Within HISS, a RbLi₂F₃(100) slab (Immm) (9.6 Å film) is found to have an electron affinity χ of 0.69 eV. Within hybrid DFT (HSE06), Mg-site Ni in trirutile-type MgTa₂O₆ (1 in 4) is found to have a lattice constant a of 4.724 Å, a cell parameter along the c axis of 9.165 Å, a ⟨dNN⟩ (dopant site, 6-fold coordination) of 2.092 Å and a relative change in volume per atom of -0.160 %. an ordered Ba₀.₈Ca₀.₂F₂(101) slab (I4/m) (10.2 Å film) was studied in DFT (r2SCAN), where its calculated VBM–CBM gap equals 6.46 eV. Within optB88-vdW, a TiNb₂(100) slab (I4/mmm) (11.4 Å film) (remark: doubtful: it includes the strain energy of another functional's geometry) is found to have a surface energy σ of 2.21 J/m². Within r2SCAN+SOC, the (001) surface of PtAg8 (I4/mmm) (8.0 Å film) (remark: doubtful: it includes the strain energy of another functional's geometry) is found to have a surface energy σ of 1.13 J/m². Within GW (G0W0 from PBE), the (010) surface of InAl4As2Sb3 (Cm) (4.3 Å film) is found to have a calculated VBM–CBM gap of 2.69 eV. Within optB88-vdW, Sn-site Sb in Ni₁₀Sn₃ (P6₃/m) (1 in 6) (remark: doubtful: it includes the strain energy of another functional's geometry) is found to have a substitutional energy of 0.16 eV. a PrAsTe(010) slab (Pnma) (4.1 Å film) was studied in PET-OMat-S (machine-learned potential), where its surface energy σ equals 0.68 J/m². In experiments on Fe2Si (P-3m1), a = 4.05, c = 5.09 Å (hexagonal). Within DFT (PBEsol), Fe₂Si (P3̄m1) is found to have a lattice constant a of 3.883 Å and a cell parameter along the c axis of 4.775 Å. The (010) surface of Ni3AgSn2Bi (Cm) (10.4 Å film) was studied in HISS, where its calculated VBM–CBM gap equals 0.00 eV. Within SevenNet-0 (machine-learned potential), AgIn₁₂Bi₆ (R3̄) (remark: doubtful: it relaxed to a cell whose proportions differ from the given one's by over 8%) is found to have a GH of 2.25 GPa, a VRH-averaged elastic modulus E of 6.60 GPa, a C11 of 36.49 GPa, a C12 of 33.33 GPa, a C13 of 29.90 GPa and a C33 of 37.27 GPa. Within optB88-vdW, RuCu₈Al₃ (P3m1) is found to have a density of states within about 0.4 eV of the Fermi energy of 0.376 states/eV per atom. Within DFT (PBEsol), LiCl₂ (P1̄) is found to have a cell volume per atom of 22.6 Å³ per atom. In the lab, PtSi (Pnma) shows a volume of 14.79 Å³/atom (diffraction). Within DFT (r2SCAN), PtSi (I4/mcm) is found to have a cell volume per atom of 19.6 Å³ per atom. Zr-site Nb in ZrNiCuSi₂ (I4̄m2) (1 in 5) was studied in r2SCAN+rVV10, where its density of states within about 0.4 eV of the Fermi energy equals 0.277 states/eV per atom. Within DFT-LDA, a neutral Ta-on-Fe antisite in Ta3Fe (Pm-3n) (32-atom cell, Fe-rich) (remark: doubtful: it includes the strain energy of another functional's geometry) is found to have a formation enthalpy of 0.82 eV.